First-principles data

1. cubic perovskite caesium tin chloride: MS2 formation energy per atom -1.6 eV per atom
2. orthorhombic lanthanum indium oxide (Pnma): optB88-vdW formation energy per atom -2.8 eV per atom
3. FeSi-type AlPt: vdW-DF-cx formation energy per atom -1.0 eV per atom; vs expt.: formation enthalpy -47.95 kcal/mol, or -1.04 eV/atom (298 K)
4. FeGe3K2Se8 (P21): RPBE (remark: it relaxed far from the starting structure) formation energy per atom -0.5 eV per atom
5. LuPd3 (Pm-3m): DFT-PBE formation energy per atom -0.9 eV per atom
6. platinous sulfide (PtS) (P42/mmc): rVV10 formation energy per atom -0.4 eV per atom; vs expt.: formation enthalpy -0.423 eV/atom (cooperite)
7. disodium peroxide (Na2O2) (P-62m): vdW-DF3-opt2 formation energy per atom -1.2 eV per atom; vs expt.: formation enthalpy -510.9 kJ/mol, or -1.324 eV/atom (298 K)
8. SrAl2O4 (P21): optB88-vdW formation energy per atom -3.4 eV per atom; vs expt.: formation enthalpy -2338.9 kJ/mol (α, 298 K)
9. Pd2In3 (P-3m1): optB86b-vdW formation energy per atom -0.5 eV per atom; vs expt.: formation enthalpy -285 kJ/mol (300 K, high-temperature direct drop calorimetry)
10. α-tellurium(IV) oxide: vdW-DF3-opt2 formation energy per atom -1.1 eV per atom; vs expt.: formation enthalpy -77.69 kcal/mol, or -1.123 eV/atom (298 K)
11. B2CsNbO6 (Pmn21): optB88-vdW formation energy per atom -2.7 eV per atom
12. titanium(III) oxybromide (TiOBr) (Pmmn): rev-vdW-DF2 formation energy per atom -2.2 eV per atom
13. spinel manganese thiochromite: r2SCANh formation energy per atom -1.2 eV per atom
14. Cs2In2O16Te6 (P-1): DFT (LDA) formation energy per atom -1.5 eV per atom
15. trizinc diarsenide (Zn3As2) (P42/nmc): BEEF-vdW formation energy per atom -0.1 eV per atom; vs expt.: formation enthalpy -136 kJ/mol
16. α-AlLiO6Si2: PBE0 formation energy per atom -2.9 eV per atom; vs expt.: formation enthalpy -3055 kJ/mol (α-spodumene)
17. B1 gadolinium(III) nitride: optB86b-vdW formation energy per atom -1.8 eV per atom; vs expt.: formation enthalpy -331 kJ/mol (rock salt)
18. BrCsI2Pb (Pnma): vdW-DF3-opt2 formation energy per atom -1.1 eV per atom
19. FeSiO3 (Pbca): r2SCAN+D3 (remark: D3 may have made this false) formation energy per atom -2.4 eV per atom; vs expt.: formation enthalpy -1195 kJ/mol (298.15 K, critical evaluation of calorimetric and phase-equilibrium data)
20. EuKS4Si (P21): optB86b-vdW formation energy per atom -1.4 eV per atom
21. scheelite-type CaMoO4 (I41/a): DFT-r2SCAN formation energy per atom -2.8 eV per atom; vs expt.: formation enthalpy -1546.8 kJ/mol (298 K)
22. GdPt (Pnma): LAK formation energy per atom -1.3 eV per atom; vs expt.: formation enthalpy -218.6 kJ/mol (powder, direct synthesis calorimetry)
23. D024 Pd3Ti (P63/mmc): DFT-PBE formation energy per atom -0.7 eV per atom; vs expt.: formation enthalpy -260 kJ/mol
24. Rh2VSn (I4/mmm): DFT-r2SCAN formation energy per atom -0.5 eV per atom